* germanium(II) fluoride (P2$_1$2$_1$2$_1$), uniaxially strained by +1.5% along [001]: rev-vdW-DF2 computed energy gap 4.09 eV
* Hg$_6$ZnSeTe$_6$ (R3m), uniaxially strained by +2% along [0001]: PBEsol computed energy gap 0.00 eV
* ordered InAs$_{0.5}$P$_{0.5}$ (P$\bar{4}$m2), uniaxially strained by +2% along [001]: HSE06 computed energy gap 0.56 eV
* molybdenum monocarbide (Cmcm): LAK computed energy gap 0.00 eV [experiment: MoC (phase not stated): band gap = 0 eV (a metal, no gap)]
* Ti2RuIrO8 (Cmm2), -3% uniaxial strain along [010]: LDA computed energy gap 0.00 eV
* titanium orthosilicate (F$\bar{4}$3m): PBE0 computed energy gap 6.53 eV
* trigonal antimony(III) iodide: rev-vdW-DF2 computed energy gap 1.96 eV [experiment: band gap = 2.3 eV]
* LiAgIn$_2$S$_4$ (I$\bar{4}$), at the lattice parameters of LiAgIn$_2$Se$_4$: r2SCAN+D3(BJ) computed energy gap 1.51 eV
* ordered MoS$_{1.75}$Se$_{0.25}$ (R3m), at the lattice parameters of Sn$_4$S$_7$Se: PBEsol computed energy gap 0.00 eV
* SiTiN$_2$ (R$\bar{3}$m), at p = 15 GPa: r2SCAN computed energy gap 0.00 eV
* Ba$_2$ZrTiO$_6$ (Fm$\bar{3}$m): GW (G0W0@PBE) computed energy gap 3.95 eV [experiment: Ba2ZrTiO6 (alloy, Pm-3m): band gap = 3.3 eV (diffuse reflectance)]
* MnCdTe$_2$ (P$\bar{3}$m1): PBE computed energy gap 0.00 eV [experiment: MnCdTe2 (alloy, F-43m): band gap = 2.2 eV (293 K, optical absorption edge)]
* LiScS2 (P3m1), +1.5% biaxial strain in the (0001) plane: optB86b-vdW computed energy gap 0.93 eV
* Sr$_4$RhTaO$_8$ (C2/m): PBEsol (remark: doubtful: the gap is so narrow that the bands may be crossed or inverted) computed energy gap 0.13 eV
* α-PbO2-type SnO2 (Pbcn): TASK computed energy gap 2.48 eV [experiment: SnO2 (Pbcn): band gap = 3.74 eV (film, optical transmission)]
* chalcopyrite CuTlSe$_2$: LDA computed energy gap 0.00 eV